Simulation summary

PBEsol gives K2MgH4 (I4/mmm, No. 139) a lowest zone-center optical phonon frequency (negative if imaginary) of 112.0 1/cm, a mean high-frequency relative permittivity of 3.301, a long-wavelength refractive index n∞ averaged over polarisation directions of 1.817 and a ne − no of -0.032.
HSE06+D3 predicts that InSe (C2/m, No. 12) ((100) biaxial strain, ε = +0.75%) has a lowest zone-center optical phonon frequency (negative if imaginary) of 67.26 1/cm.
HSE06 predicts that Ag2In2SeS3 (C2, No. 5) has a calculated direct band gap of 1.379 eV.
r2SCAN+SOC predicts that SrAg2Al (R-3m, No. 166) has an E_f of -0.3 eV atom⁻¹.
TASK predicts that AgAlGeO4 (I-4) (remark: doubtful) has a harmonic average of the effective mass of holes over crystal directions of 4.154 m0.
PBEsol predicts that Ba2La2O2Se2S (C2/m) has a GH of 24.17 GPa, an E_VRH of 62.12 GPa, a largest normal-mode wavenumber at the simulation cell's Brillouin-zone center of 520.2 1/cm, an enthalpy of mixing ΔH_mix from the C2/m end members Ba2La2O2S3 and Ba2La2O2Se3 of -14.43 meV per atom, a VRH Poisson's ratio of 0.285 and an aggregate compressional wave velocity VP of 3.831 km/s.
HSE06+D3 gives AuBO2 (C2/c, No. 15) a V/N of 13 Å3/atom.
PBEsol gives Ag2ZnPbTe4 (I-42m) a C33 of 52.96 GPa, a C44 of 17.48 GPa, a VRH Poisson's ratio of 0.381, an aggregate compressional wave velocity VP of 3.051 km/s, a polycrystalline shear wave velocity of 1.339 km/s and a Debye temperature ΘD from the average sound velocity of 141.8 K.
PBEsol gives MoO3 (P63, No. 173) a calculated band gap of 2.2 eV. When MoO3 (Pnma) is measured, the band gap is 2.9 eV (direct).
PET-OMAD-S (machine-learned potential) predicts that Nb2RuAl3 (R-3m, No. 166) (remark: without LO-TO splitting) has an ω_max(Γ) of 519 1/cm.
HSEsol predicts that TaN (I41md, No. 109) has a calculated direct band gap of 1.354 eV.
evGW0@r2SCAN gives LiAgO2 (C2/c) a calculated direct band gap of 3.220 eV.
TASK gives KLaAg2I6 (R3, No. 146) (remark: doubtful) a harmonic average of the effective mass of holes over crystal directions of 1.141 m0.
PET-MAD-S 1.6 (machine-learned potential) predicts that ZnTe (P6422, No. 181) (uniaxial strain ∥ [1-100]: -2.4%, transverse dimensions constant) has a total energy per atom referenced to zero strain of 4.508 meV per atom and a uniaxial tensile stress (negative in compression) of -2.322 GPa.
r2SCAN+D3(BJ) gives BeSe (P-3m1, No. 164) (remark: without LO-TO splitting) an ω_max(Γ) of 517 1/cm. As measured, BeSe (F-43m) has a highest zone-centre phonon of 501 cm⁻¹ (film, Raman scattering).
PET-MAD-S 1.6 (machine-learned potential) gives BaZnO2 (P3121) (-3% uniaxial strain along [1-100]) a lowest zone-center optical phonon frequency (negative if imaginary) of 75.15 1/cm.
r2SCAN+D3(BJ)-ATM predicts that In5GaAs3PSb2 (P1) (-2.4% biaxial strain in the (010) plane) has a V/N of 28 Å3/atom.
PBEsol gives In2AlN3 (P3m1) (at 5 GPa) a V/N of 13 Å3/atom.
mBEEF gives MgAcGeBr (R-3m, No. 166) (external pressure of 0.5 GPa) a calculated band gap of 1.2 eV.
r2SCAN predicts that SrZrSe2 (P63/mmc, No. 194) has a calculated band gap of 0.0 eV.
HSE06 gives KScIn2Br6 (R3, No. 146) a bulk modulus of 12 GPa.
r2SCAN predicts that CoSi (Immm, No. 71) (sheared by +2.25% between the [010] and [001] axes) has a near-Fermi-level density of states (DOS, window half-width ≈ 0.2 eV) of 0.513 states/eV per atom, an avg. Fermi velocity vF of 3.117 10⁵ m/s, a total energy per atom referenced to zero strain of 2.596 meV per atom and a shear component of the stress tensor of 3.216 GPa.
HSE06 predicts that MgCd3STe3 (R3m, No. 160) has an E_f of -0.7 eV atom⁻¹.
PBEsol predicts that Ca3Ag (P-6m2, No. 187) (at the lattice parameters of Ca3Mg) has a resistivity–mean free path product in the basal plane of 19.26 10⁻¹⁶ Ω m² and a bulk resistivity × MFP, c direction of 16.50 10⁻¹⁶ Ω m².